## orthorhombic ordered Ca0.5Ba0.5TiO3 (space group Amm2)
HSE06 results
calculated bandgap: 3.6 eV

## hexagonal Lu4SnC2Bi (space group P-6m2), lattice fixed to that of Lu4SnC2Sb
BEEF-vdW results
calculated bandgap: 0.0 eV

## tetragonal Ru2Ge3 (space group P-4c2), ε_biax = +1.5% in the (001) plane
N12-SX results
calculated bandgap: 0.9 eV
experimental value: unstrained Ru2Ge3 (tetragonal (high-temperature), P-4c2): band gap = 0.34 eV (high-temperature phase, from resistivity, resistivity vs temperature)

## trigonal Pb2AlDyMg (space group P3m1)
N12 results
calculated bandgap: 0.0 eV

## trigonal NbTaSrBa3O9 (space group P3m1)
HSE06 results
calculated bandgap: 4.8 eV

## SrC2-II (space group C2/c)
DD-RSH-CAM results
calculated bandgap: 4.7 eV

## rhombohedral ordered Sn0.4Ge0.6Se0.2Te0.8 (space group R3m), (11-20)-plane biaxial strain: -2.4%, cell clamped out of plane
revPBE0+SOC results
calculated bandgap: 0.6 eV

## cubic Ni4RhTa (space group F-43m), ε_biax = +1.5% in the (001) plane
LDA results
calculated bandgap: 0.0 eV

## orthorhombic Zn2CdCaS4 (space group Amm2), -0.75% uniaxial deformation along [100]
r2SCANh results
calculated bandgap: 2.8 eV

## monoclinic Ag2PdNiO4 (space group P2/m), (001)-plane biaxial strain: +2%, cell clamped out of plane
HSE06 results
calculated bandgap: 1.1 eV

## monoclinic Pt2NbSe4Te2 (space group C2/m), lattice fixed to that of VPt2Se4Te2
HSE06 results
calculated bandgap: 0.0 eV

## trigonal In2Ni9Sb (space group P-3m1)
HSE06 results
remark: doubtful: the cell isn't fully relaxed
calculated bandgap: 0.0 eV

## rhombohedral OsNaF6 (space group R-3)
r2SCANh results
calculated bandgap: 3.2 eV

## triclinic AlGaCu2OSe3 (space group P1)
LDA results
remark: doubtful: the gap is so narrow that the bands may be crossed or inverted
calculated bandgap: 0.1 eV

## trigonal ZrTlLiF6 (space group P312), ε_biax = -3% in the (0001) plane
HSE06 results
calculated bandgap: 6.6 eV

## trigonal InAl5P3Bi3 (space group P3m1), lattice fixed to that of InAl5P3Sb3
PBEsol results
calculated bandgap: 0.0 eV

## tetragonal RuScLa (space group P4/nmm)
HSE12 results
calculated bandgap: 0.0 eV

## monoclinic AlB2N3 (space group Cm), at p = 2.5 GPa
HSE06 results
calculated bandgap: 4.0 eV

## cubic Fe4RuV (space group F-43m), lattice fixed to that of TaRuFe4
TPSS results
remark: doubtful
calculated bandgap: 0.0 eV

## zinc-blende CdS (space group F-43m), +1.6% uniaxial strain along [111]
DD-r2SCANH results
calculated bandgap: 2.6 eV
experimental value: unstrained CdS (zincblende, F-43m): band gap = 2.31 eV (direct)

## orthorhombic BaSbAs (space group Amm2), at p = 4.5 GPa
HSE06 results
calculated bandgap: 0.0 eV

## tetragonal rutile tin dioxide, at p = 5 GPa
HSE06@PBE results
calculated bandgap: 3.0 eV
experimental value: SnO2 (rutile, P42/mnm) at ambient pressure: band gap = 3.8 eV (powder, UV-vis-NIR diffuse reflectance)

## tetragonal AlB3N4 (space group P-4m2), ε_biax = +2.4% in the (001) plane
B1WC results
calculated bandgap: 4.4 eV

## hexagonal V2CSb (space group P63/mmc)
PBEsol results
calculated bandgap: 0.0 eV

## Cs3K2AgSb2 (space group R-3m)
TPSSh results
calculated bandgap: 1.6 eV

## hexagonal AuLaSb (space group P63mc)
HSE06 results
calculated bandgap: 0.0 eV

## tetragonal AlSi5Mo2Ru4 (space group I4/mmm)
HSE06 results
calculated bandgap: 0.0 eV

## hexagonal lithium peroxide (space group P-62m), +3% uniaxial deformation along [1-100]
optB88-vdW results
calculated bandgap: 1.6 eV
experimental value: unstrained LiO (P63/mmc): optical gap = 3.0 eV (powder, 295 K, UV/Vis diffuse reflectance)

## orthorhombic NiCo2FeB2 (space group Fmm2)
HSE06 results
calculated bandgap: 0.0 eV

## cubic Rh6Sm2BC (space group Fm-3m)
LDA+U results
calculated bandgap: 0.0 eV

## La3Ge (space group I4/mmm), on the lattice of La3Sn
HSE06 results
calculated bandgap: 0.0 eV

## orthorhombic GaBAsSb (space group I212121)
B3PW91 results
calculated bandgap: 1.3 eV